Calculated properties

r2SCAN+rVV10 gives AgPb2BrCl4 in C2/m a mean atomic volume of 25.4 Å³ per atom. r2SCAN meta-GGA gives SrPd3In2 in P6/mmm a mean atomic volume of 21.1 Å³ per atom. r2SCAN meta-GGA gives Y5Sc3Se8 in R-3m a mean atomic volume of 22.6 Å³ per atom. r2SCAN meta-GGA predicts that Fe3Co2Ir4 in C2/m has a mean atomic volume of 12.9 Å³ per atom. r2SCAN meta-GGA gives Hf3Pt3As4 in I-43d a mean atomic volume of 18.3 Å³ per atom. r2SCAN meta-GGA gives ZrCo5B2 in Immm a mean atomic volume of 10.6 Å³ per atom. r2SCAN meta-GGA gives Pd3PtSn in Pnma a mean atomic volume of 15.8 Å³ per atom. r2SCAN meta-GGA gives CaFeIr in Imma a mean atomic volume of 17.4 Å³ per atom. r2SCAN meta-GGA gives PrNiGa in Pnma a mean atomic volume of 19.2 Å³ per atom. r2SCAN+rVV10 predicts that CeAgTeSe in R-3m has a mean atomic volume of 28.6 Å³ per atom. r2SCAN meta-GGA gives NaCa5O6 in C2/m a mean atomic volume of 13.8 Å³ per atom. r2SCAN+rVV10 predicts that SrRhBi2 in P4/nmm has a mean atomic volume of 27.6 Å³ per atom. r2SCAN meta-GGA predicts that Rh2GeAs in Pmn2_1 has a mean atomic volume of 15.3 Å³ per atom. r2SCAN+rVV10 gives Sr3Cu2Zn2Sb4 in P-3m1 a mean atomic volume of 26.2 Å³ per atom. r2SCAN meta-GGA gives Ni2NbSn in P6_3/mmc a mean atomic volume of 14.8 Å³ per atom. In the lab, Ni2NbSn (Fm-3m) shows a volume of 14.74 Å³/atom (diffraction). r2SCAN meta-GGA gives Cr3NiP2 in Pmc2_1 a mean atomic volume of 12.3 Å³ per atom. r2SCAN meta-GGA predicts that V2Se in C2/m has a mean atomic volume of 15.9 Å³ per atom. r2SCAN+rVV10 predicts that SrAuScTe3 in Pnma has a mean atomic volume of 28.6 Å³ per atom. r2SCAN meta-GGA predicts that LaTa2Ru2 in I4/mmm has a mean atomic volume of 20.9 Å³ per atom. r2SCAN meta-GGA gives AcPtSnO6 in P-31c a mean atomic volume of 14.8 Å³ per atom. r2SCAN meta-GGA gives SrIrAs in I41md a mean atomic volume of 22.7 Å³ per atom. r2SCAN meta-GGA predicts that CsTi5Se8 in C2/m has a mean atomic volume of 22.6 Å³ per atom. r2SCAN meta-GGA predicts that Ba2Mg5Zn12 in R-3m has a mean atomic volume of 19.8 Å³ per atom. r2SCAN meta-GGA gives V4Cr in R-3m a mean atomic volume of 12.9 Å³ per atom. r2SCAN meta-GGA predicts that RbCeO(AsO4) in C2/c has a mean atomic volume of 17.1 Å³ per atom. r2SCAN meta-GGA gives AgIn2Ga2 in P4/mbm a mean atomic volume of 21.4 Å³ per atom. r2SCAN meta-GGA gives Ca2Pt2ZnSn3 in Cm a mean atomic volume of 21.8 Å³ per atom. r2SCAN meta-GGA gives VNi2Rh5 in Fmm2 a mean atomic volume of 13.0 Å³ per atom. r2SCAN meta-GGA predicts that LaAgSn in Pnma has a mean atomic volume of 26.6 Å³ per atom. r2SCAN meta-GGA gives YHfFe4 in F-43m a mean atomic volume of 15.5 Å³ per atom. r2SCAN+U+rVV10 predicts that In2TiBr2Cl4 in C2/m has a mean atomic volume of 26.9 Å³ per atom. r2SCAN meta-GGA gives ScRh4PdGa2 in P4/mmm a mean atomic volume of 14.4 Å³ per atom.